{"formula": "Pb2RuLi", "sg": "No. 225", "xc": "PBEsol", "remark": "without LO-TO splitting", "highest zone-center phonon [cm⁻¹]": 266}
{"formula": "LaTe", "sg": "No. 225", "case": "in the LaSe lattice", "xc": "PET-OMAD-S (machine-learned potential)", "elastic constant C11 [GPa]": 342.1, "elastic constant C12 [GPa]": 43.14, "elastic constant C44 [GPa]": -2.81}
{"formula": "Ge5SiN8", "sg": "Pm", "xc": "PBE", "remark": "doubtful", "formation energy [eV per atom]": -0.15}
{"formula": "Cu2O", "sg": "Pn-3m", "case": "+1.2% biaxial strain in the (111) plane", "xc": "rigid-ion Morse (force field)", "volume [Å³ per atom]": 13.1, "experimental value": "unstrained Cu2O (Pn-3m): volume 12.97 Å³/atom (diffraction)"}